Compound & System & Functional & Remark & Calculated width of the largest electronic gap close to E$_{F}$ [eV] & Calculated energy gap between occupied and unoccupied states [eV] & net spin magnetization integrated over the cell [μ_B] & Largest local spin magnetic moment μ$_{spin}$ [μ_B] & lab value \\
\hline
β-gallium selenide & Pt$_\text{Ga}$, substituted fraction x = 1/16 & HSE06+D3(BJ) & doubtful: a missing or small moment may come from starting with too little spin, or none & 0.517 & 0.000 & 0.000 & 0.000 & undoped GaSe (P63/mmc): band gap 2.0 eV \\